Calculated properties

As measured, CsPbBr3 (Pm-3m) has a volume of 40.45 Å³/atom (diffraction). According to CHGNet 0.3.0 (machine-learned potential), cubic CsPbBr3 [Pm-3m] has an atomic volume of 43.8 Å³/atom. At the DFT-r2SCAN level, trigonal C2Na2Pd [P-3m1, No. 164] shows an atomic volume of 17.8 Å³/atom. At the PET-OMat-S (machine-learned potential) level, monoclinic Hf3N4Nb [C2/m, No. 12] shows an atomic volume of 11.5 Å³/atom. Experimentally, unstrained Fe3TlTe3 (P63/m) has a volume of 22.84 Å³/atom (diffraction). According to DFT-PBEsol, Fe3TlTe3 [P63/m] (+1% uniaxial strain along [0001]) has an atomic volume of 21.7 Å³/atom. According to DFT-PBE, orthorhombic ordered Hf0.5Ti0.5O2 [Pmmm, No. 47] has an atomic volume of 11.7 Å³/atom. According to revPBE, trigonal MgNSbSi [P3m1, No. 156] (uniaxial strain ∥ [0001]: +2%) has an atomic volume of 21.2 Å³/atom. At the PET-OMAD-S (machine-learned potential) level, ZrPt3Si3Ge [Pm] (+1% biaxial strain in the (001) plane) shows an atomic volume of 15.8 Å³/atom. According to DFT (LDA), monoclinic ordered Sn0.375Ge0.625Se0.875Te0.125 [Pm, No. 6] has an atomic volume of 23.9 Å³/atom.